Computed values

WMo (P2/m) by PBEsol => volume 15.5 Å³/atom
SrCu2B2O6 (I4/mcm), +3% biaxial strain in the (100) plane by PBE (remark: not the ground state) => volume 13.6 Å³/atom; vs observed: unstrained SrCu2B2O6 (I4/mcm): volume = 12.25 Å³/atom (diffraction)
CuIn3 (P63/mmc) by MACE-MPA-0 (machine-learned potential) => volume 23.3 Å³/atom
Sc2TaNbO8 (P2), +2.4% uniaxial strain along [100] by PBEsol => mean electron mass 1.94 m_e